## In3CuSn intermetallic in Cm
PBEsol results
remark: doubtful: the k-mesh, or the interpolation on it, may be too coarse
density of states within about 0.2 eV of the Fermi level: 0.380 states/eV per atom

## niobium nitride (NbN) in P63mc
MACE-MPA-0 (machine-learned potential) results
volume: 13.0 Å³ per atom
measured: NbN (Fm-3m): volume 10.47 Å³/atom (diffraction)

## mercury bismuth chloride (Hg2BiCl) in R3m
RPBE results
calculated band gap: 0.00 eV

## ordered In0.5Ga0.25Al0.25N in P3m1
PBE results
calculated smallest direct gap: 0.411 eV

## lithium bismuth chloride (LiBiCl4) in C2/m
PBE+D4 results
remark: doubtful
mean electron mass: 0.80 electron masses

## rhombohedral Sb in R-3m, at 3 GPa
PBE results
volume: 30.0 Å³ per atom
measured: Sb (R-3m) at ambient pressure: volume 29.96 Å³/atom (4 K, diffraction)

## WSeTe, two-dimensional structure
LDA results
remark: doubtful
ionization potential: 4.95 eV

## TaWN2 in P4/mmm, on the lattice of TaNbN2
PBEsol results
density of states within about 0.2 eV of the Fermi level: 0.538 states/eV per atom

## Heusler VFe2Al
PBE results
volume: 11.6 Å³ per atom

## Cu2Nb3S6Te in Amm2
LDA results
energy of formation: -0.99 eV per atom

## HfSi2O6 in C2
PBEsol results
mean electron mass: 0.54 electron masses

## In2NP in P-4m2
PBEsol results
elastic constant C44: 43.88 GPa
Poisson's ratio (Hill average): 0.329
Vickers hardness (empirical estimate): 5.337 GPa
longitudinal speed of sound in a polycrystal: 4.930 km/s
transverse speed of sound in a polycrystal: 2.491 km/s
elastic Debye temperature: 306.2 K

## löllingite-type RuAs2
PET-OMAD-S (machine-learned potential) results
shear modulus (Hill average): 99.86 GPa
Young's modulus (Hill average): 244.9 GPa
Poisson's ratio (Hill average): 0.226
longitudinal speed of sound in a polycrystal: 5.811 km/s
transverse speed of sound in a polycrystal: 3.456 km/s
elastic Debye temperature: 446.5 K

## MnFe2Ni3 in C2/m, -0.5% biaxial strain in the (100) plane
PBEsol results
lattice constant a: 10.54 Å
lattice constant b: 3.480 Å
lattice constant c: 7.843 Å
density: 8.821 g/cm³
mean distance to the nearest neighbour: 2.448 Å
shortest distance from Fe to its first shell of neighbours: 2.421 Å

## titanium oxide (TiO2) in P3221
PBEsol results
mean electron mass: 1.15 electron masses
measured: TiO2 (anatase, I41/amd): electron mass 1 m_e (approximate)

## aluminum oxide (Al2O3) in R3m, +1.5% (0001) biaxial strain, out-of-plane dimension fixed
rigid-ion Morse (force field) results
remark: without LO-TO splitting
top optical phonon: 865 cm⁻¹
measured: unstrained Al2O3 (corundum, R-3c): highest zone-centre phonon 751 cm⁻¹ (ceramic, Raman backscattering)

## C in Fd-3m, -1% biaxial strain in the (111) plane
HSE06@PBE results
calculated smallest direct gap: 6.762 eV
measured: unstrained C (diamond, Fd-3m): smallest direct gap 7.3 eV (Γ25'v to Γ15c)

## niobium zirconium telluride (NbZr2Te6) in C2/m
PET-OMat-S (machine-learned potential) results
energy of formation: -0.73 eV per atom

## HfTa3Si2Ge2 in Pm, under 3 GPa pressure
PBEsol results
density of states within about 0.2 eV of the Fermi level: 0.547 states/eV per atom

## Si3CO8 in C2, +1.5% (001) biaxial strain, out-of-plane dimension fixed
PBEsol results
hole mass (harmonic mean over directions): 2.194 m_e
energy relative to the unstrained cell: 1.629 meV/atom
mean in-plane stress, positive in tension: 1.454 GPa

## PtCu5 intermetallic in Pmmm
PET-OMat-S (machine-learned potential) results
bulk modulus: 156 GPa

## hexagonal GeSb4Te7
MACE-MPA-0 (machine-learned potential) results
remark: doubtful: it includes the strain energy of another functional's geometry
energy of formation: -0.15 eV per atom
measured: formation enthalpy -135.32 kJ/mol (layered tetradymite-like, 298 K, silver-saturated, extrapolated from 455-505 K, EMF of galvanic cells)

## bismuth vanadium sulfide (BiVS4) in P2/m, (100) in-plane biaxial strain of +2%
PBE+D3(BJ) results
net moment: 0.03 μB per atom

## ZnSc2GeO6 in I4/m
PBEsol results
mean electron mass: 1.66 electron masses

## RhO2 in Fm-3m
PBE results
density of states within about 0.2 eV of the Fermi level: 0.463 states/eV per atom
mean Fermi velocity: 4.557 10⁵ m/s

## strontium titanium tin oxide (SrTi2SnO6) in P4/mmm
MACE-MPA-0 (machine-learned potential) results
volume: 12.3 Å³ per atom

## CsCl-type CoSi in Pm-3m
PBEsol results
density of states within about 0.2 eV of the Fermi level: 0.894 states/eV per atom
spin polarisation near the Fermi level: -53.35 %
largest spin moment on one atom: 0.473 μB
energy relative to the P213 structure: 204.3 meV/atom

## SnSi5C6 in P3m1, uniaxial [0001] strain of +1%
PBE results
energy relative to the unstrained cell: 1.613 meV/atom
uniaxial stress, positive in tension: 4.593 GPa

## ordered LiTa0.5Nb0.5O3 in R3
PBE results
remark: doubtful
mean electron mass: 1.48 electron masses

## LiHS in Pmc21, uniaxial [010] strain of -2%
TASK results
calculated smallest direct gap: 4.939 eV

## silver selenide (Ag2Se) in Pn-3m
HSE06@PBE results
calculated band gap: 2.61 eV
measured: Ag2Se (P212121): band gap 0.07 eV (approximate)

## ordered TiV2Ta0.5Nb0.5Si4 in Amm2
PBEsol results
volume: 14.0 Å³ per atom